Computed values

Calculations on Y3Sc2In2N7 (space group I4/mmm) with HSE06 yield a calculated minimum direct energy gap of 1.359 eV.

With HSE06, we obtain for La3Ga5SnO14 (space group P321) (-2% biaxial strain in the (0001) plane) a length of lattice vector a of 8.115 Å, a lattice constant c of 5.241 Å, a mass density of 6.155 g/cm³, a mean NN distance of 1.919 Å, a shortest Ga–neighbor distance in the first coordination shell of 1.805 Å and a largest Ga–ligand distance in the first coordination shell of 1.860 Å. Measurements on unstrained La3Ga5SnO14 (P321) find a = 8.251, c = 5.146 Å (structure refinement).

Calculations on CsGaCl3 (space group No. 221) (started as Pm-3m) with SevenNet-0 (machine-learned potential) yield a longitudinal wave velocity of the polycrystalline aggregate of 3.544 km s⁻¹, an isotropic aggregate VS of 1.950 km s⁻¹ and a Debye temperature from elastic constants of 212.0 K.

Calculations on Cd3MgS2Te2 (space group No. 25) (-0.8% biaxial strain in the (100) plane) with r2SCAN yield a largest Mg–ligand distance in the first coordination shell of 2.760 Å and a (100) out-of-plane strain of 0.796 %.

With r2SCAN, we obtain for Mn2CoGe (space group No. 216) a length of lattice vector a of 5.954 Å, a mass density of 7.597 g/cm³ and a mean NN distance of 2.578 Å. Experimentally, Mn2CoGe (F-43m) has a = 5.8 Å (polycrystal, powder XRD).

Calculations on Rb2Al2Se3S (space group No. 1) (at 1 GPa) with HSE06 yield a calculated minimum direct energy gap of 3.919 eV.

With r2SCAN+D3(BJ), we obtain for C14H8Se2 (space group No. 14) (+1% biaxial strain in the (100) plane) a cell volume per atom of 11.7 Å³ per atom. In the lab, unstrained C14H8Se2 (P21/c) shows a volume of 12.07 Å³/atom (298 K, diffraction).

With HSE06, we obtain for LaAgTiO4 (space group No. 129) (at 9 GPa) a length of lattice vector a of 3.661 Å, a lattice constant c of 13.10 Å, a mass density of 6.784 g/cm³, a mean NN distance of 2.038 Å, a shortest La–neighbor distance in the first coordination shell of 2.351 Å and a largest La–ligand distance in the first coordination shell of 2.635 Å. Measurements on LaAgTiO4 (P4/nmm) at ambient pressure find a = 3.747, c = 13.275 Å (diffraction).